Simulation summary

Formula & Symmetry & System & Method & Remark & Result & experimental value \\
\hline
MgCuO2 & P21/m & - & MACE-MPA-0 (machine-learned potential) & - & volume 10.5 Å³ per atom & - \\
2H-SiC & - & initial structure: wurtzite & GW (G0W0@PBE) & - & computed band gap 3.17 eV & band gap = 3.2 eV (2H) \\
Ge3TiO8 & #12 & - & r2SCAN & - & energy of formation -2.22 eV per atom & - \\
body-centered cubic Nb & - & - & LDA & - & density of states at the Fermi level 1.530 states/eV per atom; mean Fermi velocity 5.781 10⁵ m/s & - \\
Si2GeO6 & #5 & -0.75% uniaxial strain parallel to [100] & PBE & doubtful & shortest distance from Ge to its first shell of neighbours 1.751 Å; longest distance from Ge to its first shell of neighbours 1.754 Å & - \\
Ga4AlAs5 & #82 & - & PBEsol & - & energy of formation -0.34 eV per atom & - \\
rutile-type WO2 & - & - & PBEsol & - & density 10.95 g/cm³; mean distance to the nearest neighbour 1.962 Å; lattice constant a 4.951 Å; lattice constant c 2.670 Å; mean distance from the W site to its 6 nearest neighbours 2.012 Å & WO2 (P21/c): density = 10.8 g/cm³ \\
GeBi2Te4 & - & ultrathin sheet, biaxial strain ε∥ = +6% & PBE & doubtful & work function 4.92 eV & - \\
ZnMn2Te4 & #227 & -1.5% biaxial strain parallel to (111) & PBE & - & net moment 1.11 μB per atom & - \\
W3Mo2C5 & #8 & -1.5% biaxial strain parallel to (100) & PBEsol & - & longest distance from Mo to its first shell of neighbours 2.207 Å; strain normal to the (100) plane 0.906 % & - \\
Ba2SrNi2O6 & #139 & - & PBE+U & - & net moment 0.18 μB per atom & - \\
BaPbNiO3 & #44 & external pressure of 2.5 GPa & PBEsol & - & volume 15.1 Å³ per atom & - \\
WCu2Al & Fm-3m & - & PBE & doubtful & volume 13.7 Å³ per atom & - \\
2H-ZnS & - & +1% uniaxial strain parallel to [0001] & PBE & - & energy relative to the unstrained cell 0.621 meV/atom; uniaxial stress, positive in tension 1.153 GPa & - \\
Sr2HfTiO6 & #38 & +1.5% biaxial strain parallel to (001) & MACE-MPA-0 (machine-learned potential) & - & volume 13.7 Å³ per atom & - \\
LaSmCuO4 & #107 & - & PBE & - & lattice constant a 3.970 Å; lattice constant c 12.33 Å; density 7.122 g/cm³; mean distance to the nearest neighbour 2.192 Å & - \\
HfSnS4 & #164 & +1.6% uniaxial strain parallel to [11-20] & PET-OMAD-S+D3(BJ) (machine-learned potential) & - & energy relative to the unstrained cell 2.017 meV/atom; uniaxial stress, positive in tension 1.928 GPa & - \\
δ-WN & - & external pressure of 4 GPa & PBE & - & change in volume -1.041 % & - \\
ZnSn3O4 & #107 & - & r²SCAN+D3(BJ) & - & hole mass (harmonic mean over directions) 1.010 m_e & - \\
Ba2ZrTiO6 & #123 & +3% biaxial strain parallel to (001) & PBEsol & - & volume 14.3 Å³ per atom & - \\
CoPd & #187 & - & LAK & - & density of states within about 0.2 eV of the Fermi level 0.944 states/eV per atom; mean Fermi velocity 3.366 10⁵ m/s; spin polarisation near the Fermi level -75.60 %; largest spin moment on one atom 2.188 μB & CoPd (alloy, Fm-3m): ordered moment = 2 μB (for Co, neutron diffuse scattering) \\
CoCu & P-6m2 & - & PBE & - & density of states within about 0.2 eV of the Fermi level 0.981 states/eV per atom; mean Fermi velocity 3.279 10⁵ m/s; spin polarisation near the Fermi level -65.77 %; shear modulus (Hill average) 64.04 GPa; Young's modulus (Hill average) 170.2 GPa; elastic constant C11 288.7 GPa & - \\
In2Ga3BSb6 & #156 & - & PET-MAD-S 1.6 (machine-learned potential) & - & lowest optical phonon at the zone centre (negative if imaginary) 26.29 cm⁻¹ & - \\
AlB5Sb6 & #187 & - & PBE+D4 & doubtful: it includes the strain energy of another functional's geometry & energy of formation 0.99 eV per atom & - \\